* tetragonal silver tetraiodomercurate(II) (Ag2HgI4) (space group I-42m): HSE12s calculated band gap E_g 2.4 eV [measured: Ag2HgI4 (I-4): band gap = 2.45 eV (nanostructure, diffuse reflectance)]
* orthorhombic VWMo2Si8 (space group Cmm2): PBEsol+DMFT calculated band gap E_g 0.0 eV
* AgCo2NiF8, (010) film, about 10 Å thick (on the ordered crystal's own axes), with H for the outermost F: DFT (PBEsol) calculated band gap E_g 0.0 eV
* rhombohedral RbEuS2(11-20) surface (space group R-3m), 8.3 Å film: hybrid DFT (HSE06) calculated band gap E_g 1.2 eV
* monoclinic Ca3Ir2B(100) surface (space group C2/c), 9.0 Å film: hybrid DFT (HSE06) calculated band gap E_g 0.0 eV
* RhPdO2 (space group R-3m): HISS calculated band gap E_g 0.0 eV [measured: band gap = 0 eV (metallic, no gap)]
* Sn11Si (space group C2): DFT (PBEsol) calculated band gap E_g 0.0 eV
* monoclinic VNbO4(110) surface (space group C2/m), 3.7 Å film: DFT (r2SCAN) calculated band gap E_g 0.8 eV